Calculated properties

According to vdW-DF2, ordered Si0.5Ge0.5 (P3m1) has an average volume per atom of 24.0 Å3/atom. At the MACE-MPA-0 (machine-learned potential) level, MgZn2O3 (R3) (+1.6% (0001) biaxial strain) shows an average volume per atom of 12.5 Å3/atom. At the DFT-PBE level, VSnS2Se2 (P3m1) shows a magnetic moment of 0.18 μB per atom. At the PBEsol+D3 level, wurtzite AlAs (P63mc) shows an average volume per atom of 22.8 Å3/atom. When AlAs (F-43m) is measured, the volume is 22.67 Å³/atom (diffraction). At the DFT-r2SCAN level, TaNbC (P3m1) (ordered, space group P3m1, 33% unlike pairs) shows a lattice parameter along the a axis of 3.123 Å, a c-axis lattice parameter of 14.89 Å, a mass per unit volume of 11.32 g/cm^3 and an average distance from each atom to its closest neighbor of 2.192 Å. At the AM05 level, ordered GaP0.5Sb0.5 (P3m1) shows an average volume per atom of 24.7 Å3/atom. At the DFT-PBE level, an atomically thin sheet of Ti3SSe5 shows an electron affinity of 5.62 eV. At the rSCAN level, bcc Ag (remark: doubtful: it includes the strain energy of another functional's geometry) shows an energy relative to fcc of 42.00 meV atom⁻¹.